First-principles data

Ti₂NbHfSi₄ [Pmmm] (under 2.5 GPa pressure) was studied in r2SCAN, where its average volume per atom equals 15.3 Å³ per atom. CdHgYEr [F4̄3m] was studied in PBEsol, where its lattice parameter along the a axis equals 7.356 Å, its density ρ equals 9.499 g cm⁻³ and its nearest-neighbor distance averaged over all atoms equals 3.185 Å. Ta₃HfC₄ [Pm3̄m] was studied in PBEsol, where its density ρ equals 14.26 g cm⁻³, its nearest-neighbor distance averaged over all atoms equals 2.237 Å, its lattice parameter along the a axis equals 4.475 Å and its average distance from the Hf site to its 6 nearest neighbors equals 2.237 Å. ZrAl₂SrO₆ [Imm2] (under biaxial strain of -0.8% in the (001) plane) was studied in rigid-ion Morse (force field), where its ΔE vs. the undeformed cell equals 1.409 meV per atom and its average in-plane stress (σxx + σyy)/2 (tensile > 0) equals -2.719 GPa. Within SCAN, GaPbLi₂ [P4/mmm] (keeping the Li₂PbSn lattice) (remark: doubtful: the k-mesh, or the interpolation on it, may be too coarse) is found to have a DOS near EF (about ±0.2 eV) of 0.293 states/eV per atom and an average band velocity magnitude at EF of 9.758 10⁵ m/s. BiSrO₂I [Cmcm] (under biaxial strain of -1% in the (010) plane) was studied in PBE0@PBE, where its computed lowest direct bandgap equals 5.058 eV. Ni₂Pt₂SiGe₃ [Pm] (uniaxial strain ε = +1.2% along [010]) was studied in PBE, where its average volume per atom equals 15.1 Å³ per atom. Experimentally, Rh (Fm-3m) at ambient pressure has a band gap of 0 eV (a metal, no gap). fcc Rh (under 9 GPa pressure) was studied in PBEsol, where its computed electronic band gap equals 0.00 eV.